Computed values

compound  space group  system  functional  remark  result
Fe3Mn5  No. 65  -  DFT (r2SCAN)  -  maximum local magnetic moment 3.67 μ_B; μ_0M 1.02 T; unsigned degree of spin polarisation at E_F 84 %
Zr7NbN8  Fm-3m  -  DFT (r2SCAN)  -  ρ 7.37 g/cm^3; energy above the convex hull of competing phases 41 meV per atom; cohesive energy per atom 7.12 eV per atom; DOS(E_F) 0.34 per eV per atom
KCd(OCN)3  Pnma  -  a hybrid's calculation of manganese's light (HSE06 ΔSCF on r2SCAN+U's structure, scaled to measurement)  -  photon energy of Mn(II) emission 1.67 eV
Hf4Ni4Si7  I4/mmm  -  DFT (r2SCAN)  -  modulus of rigidity (G) 111 GPa; elastic modulus 277 GPa
LiCu6Au12  R-3  (32-51) surface  DFT (r2SCAN)  -  workfunction 4.91 eV
(20-1) ZrCu2Rb2S4 surface  No. 12  -  the study of adsorption in HSE06 (starting from r2SCAN+rVV10's structures)  at this coverage  HSE06 adsorption energy of H 1.06 eV
SnOsSc2  No. 11  -  r2SCAN+rVV10  -  heat of formation -0.50 eV per atom
Y3SiN2  P63/mmc  (20-21) surface  DFT (LDA)  -  γ_surf 1.36 J m⁻²